DFT results

According to DSH, O1-NiO2 (P-3m1) (+1.5% uniaxial strain along [1-100]) has a computed smallest direct gap of 2.709 eV.

At the HSE06 level, Sr₂La₂O₂Te₃ (C2/m, No. 12) shows a computed smallest direct gap of 2.127 eV, a shear modulus (Hill average) of 16.42 GPa, a Young's modulus (Hill average) of 42.91 GPa, a Poisson's ratio (Hill average) of 0.306, a longitudinal speed of sound in a polycrystal of 3.308 km/s and a transverse speed of sound in a polycrystal of 1.747 km/s.

According to PBEsol, GaAl₂P₂Sb (Imm2, No. 44) (lattice fixed to that of GaAl₂P₂As) has a computed smallest direct gap of 0.682 eV.

At the LDA level, YClBr₂ (C2/m, No. 12) (+2.25% biaxial (001) strain at constant perpendicular cell length) shows a computed smallest direct gap of 3.803 eV.

According to HSE06, AuGaS₂ (I4̄2d, No. 122) has a computed smallest direct gap of 1.000 eV.

According to r²SCAN+D4, CsRb₃TeHI (Imm2, No. 44) (shear strain of +3% between the [100] and [010] directions) has a computed smallest direct gap of 2.538 eV.

In the lab, AgFeO2 (3-layer polytype, R-3m) shows an optical gap of 1.82 eV (powder, diffuse reflectance). At the HSE06 level, AgFeO₂ (I4̄2d, No. 122) shows a computed smallest direct gap of 2.370 eV and a largest spin moment on one atom of 3.897 μB.

Experiment gives unstrained CdSe (sphalerite, F-43m) a band gap of 1.7 eV (300 K, direct). According to PBE0, zinc-blende CdSe (F4̄3m, No. 216) (+3% uniaxial strain parallel to [110]) has a computed smallest direct gap of 2.042 eV, an energy relative to the unstrained cell of 3.674 meV/atom and a uniaxial stress, positive in tension of 1.367 GPa.

According to RS-DDH, Al₂Se₂S (Cm, No. 8) has a computed smallest direct gap of 3.475 eV.

According to HISS+SOC, SnPt₂Se₆ (C2/m, No. 12) has a computed smallest direct gap of 1.485 eV.

At the PBEsol level, LuAlCO (R-3m) shows a computed smallest direct gap of 1.371 eV.

According to GW (G₀W₀@HSE06), Ba₂AlAsO₆ (Fm3̄m, No. 225) has a computed smallest direct gap of 3.257 eV.

Experiment gives unstrained MoSe2 (P63/mmc) a smallest direct gap of 1.47 eV (single crystal, optical absorption). According to rev-vdW-DF2, 3R-MoSe₂ (under uniaxial strain of +1.5% in the [112̄0] direction, other dimensions fixed) has a computed smallest direct gap of 1.415 eV.

According to HSE06, tetragonal zircon BiVO4 (I41/amd) has a computed smallest direct gap of 3.734 eV.

At the EV93 level, Sc₂B₂AlN₅ (R3m, No. 160) shows a computed smallest direct gap of 1.639 eV.

According to QSGW, BeCdO2 (I-42d) has a computed smallest direct gap of 4.124 eV.

At the LDA level, InAl3AsSb3 (Amm2) shows a computed smallest direct gap of 0.259 eV.

When LiNbO3 (R3c) is measured, the smallest direct gap is 4.0 eV (single crystal, 298 K, direct transition). At the PBEsol level, ferroelectric LiNbO₃ (R3c, No. 161) shows a computed smallest direct gap of 3.535 eV.

At the B1WC level, MgCu₂GeTe₄ (I4̄2m, No. 121) (+4.5% (001) biaxial strain) shows a computed smallest direct gap of 0.717 eV.

According to HSEsol, BiN₂F₅ (Immm, No. 71) (shear strain of +3.6% between the [010] and [100] directions) has a computed smallest direct gap of 4.583 eV.

At the r²SCAN level, In₂GaP₂Sb (Cm, No. 8) shows a computed smallest direct gap of 0.292 eV.

In the lab, unstrained SiO2 (P42/mnm) shows an optical gap of 8.75 eV (single crystal, 290 K, optical absorption threshold). At the HSE12s level, moganite (SiO₂) (+3% (100) biaxial strain) (remark: doubtful) shows a computed smallest direct gap of 8.223 eV, an energy relative to the unstrained cell of 4.448 meV/atom and a mean in-plane stress, positive in tension of 2.022 GPa.

According to HISS, W₂TiMoTe₈ (P6̄m2, No. 187) (under uniaxial strain of +1.5% in the [112̄0] direction, other dimensions fixed) (remark: doubtful) has a computed smallest direct gap of 1.036 eV.

According to optB86b-vdW, Sr₃Ag₂Mg₂P₄ (P3̄m1, No. 164) (+1% (101̄0) biaxial strain) has a computed smallest direct gap of 0.443 eV.

At the DD-r²SCANH level, CsNaI₂ (P4/nmm, No. 129) shows a computed smallest direct gap of 6.181 eV.

At the rSCAN level, LiTl2AlCl6 (Fm-3m) shows a computed smallest direct gap of 4.614 eV.

At the HISS+SOC level, Ag2SiSe2Te (Cmc21) shows a computed smallest direct gap of 1.940 eV.

According to optB86b-vdW, CdZn₄SSe₄ (R3m, No. 160) has a computed smallest direct gap of 0.749 eV.

At the DD-RSH-CAM level, NaSr₄B₃N₆ (Im3̄m, No. 229) shows a computed smallest direct gap of 4.854 eV.

At the LDA level, Mg₃ZnSe₄ (R3̄m, No. 166) shows a computed smallest direct gap of 0.995 eV.

According to DD-RSH-CAM, Ba₂AuAs (R3̄m, No. 166) has a computed smallest direct gap of 1.118 eV.

According to r²SCAN, BaSr₂O₃ (Immm, No. 71) has a computed smallest direct gap of 2.831 eV.